DFT (PBEsol) gives RuNiGaSi (space group Pmmm) a volume per atom of 12.2 Å3/atom.
DFT (r2SCAN) gives InGaAlP3 (space group Imm2) a volume per atom of 22.1 Å3/atom.
DFT (PBEsol) gives PtNiGe2Si2 (space group R-3m) a volume per atom of 15.6 Å3/atom.
DFT (PBEsol) gives YLuAl6 (space group P-6m2, no. 187) a volume per atom of 18.7 Å3/atom.
PBEsol+D3 predicts that NaLiSeO4 (space group I-4, no. 82) has a volume per atom of 14.8 Å3/atom.
DFT (r2SCAN) gives MgPb3SnS5 (space group R3m) (-1.2% uniaxial strain along [0001]) a volume per atom of 24.3 Å3/atom.
DFT (LDA) gives Pb2Cd2S3Te (space group Cm, no. 8) (+0.8% strain applied along the [010] axis) (remark: doubtful: it relaxed to a cell whose proportions differ from the given one's by over 8%) a volume per atom of 23.9 Å3/atom.
hybrid DFT (HSE06) gives NaAgCdGeSe4 (space group I-4, no. 82) (+0.5% strain applied along the [100] axis) a volume per atom of 27.8 Å3/atom.
vdW-DF3-opt1 gives SnGe2 (space group Imm2, no. 44) a volume per atom of 26.3 Å3/atom.
DFT (r2SCAN) gives Ti2VSi3 (space group Amm2, no. 38) a volume per atom of 13.9 Å3/atom.
r2SCAN+rVV10 gives 2H-WTe2 (space group P63/mmc, no. 194) a volume per atom of 25.7 Å3/atom.
Experiment gives unstrained Mn (I-43m) a volume of 12.21 Å³/atom (298 K, diffraction). MS-B86bl predicts that Mn (space group R-3m, no. 166) (biaxially strained by +2% in the (0001) plane) has a volume per atom of 10.6 Å3/atom.
hybrid DFT (HSE06) predicts that SrLaPd6Au4 (space group Immm) has a volume per atom of 19.7 Å3/atom.
Experimentally, CsVI3 (P63/mmc) has a volume of 38.72 Å³/atom (diffraction). DFT (PBEsol) predicts that CsVI3 (space group P63/mmc) (remark: not the ground state) has a volume per atom of 37.4 Å3/atom.
DFT (r2SCAN) gives Ba3InO (space group Pm-3m, no. 221) a volume per atom of 33.4 Å3/atom.
DFT (r2SCAN) predicts that CaBi2SnO6 (space group R3, no. 146) (-0.5% strain applied along the [11-20] axis) has a volume per atom of 14.8 Å3/atom.
PET-OMat-S (machine-learned potential) predicts that RbZn4P2As (space group P4/mmm, no. 123) has a volume per atom of 22.2 Å3/atom.
hybrid DFT (HSE06) predicts that Cd2MgS2Te (space group Imm2, no. 44) has a volume per atom of 27.7 Å3/atom.
hybrid DFT (HSE06) predicts that Ba3FeBi2O9 (space group P-3m1, no. 164) (at p = 1.5 GPa) has a volume per atom of 14.6 Å3/atom.
MACE-MPA-0 (machine-learned potential) predicts that La5YAu4Zn2 (space group I4mm, no. 107) has a volume per atom of 26.3 Å3/atom.
hybrid DFT (HSE06) predicts that Ca2PtO4 (space group Cmmm, no. 65) has a volume per atom of 14.4 Å3/atom.
DFT (PBEsol) predicts that Ta2IrPtCu2Al2 (space group P-4m2, no. 115) has a volume per atom of 14.6 Å3/atom.
DFT (PBEsol) gives GaAlB2Sb4 (space group Amm2, no. 38) a volume per atom of 23.0 Å3/atom.
BLYP predicts that Sr2Se3 (space group I41md, no. 109) (at p = 4 GPa) has a volume per atom of 27.8 Å3/atom.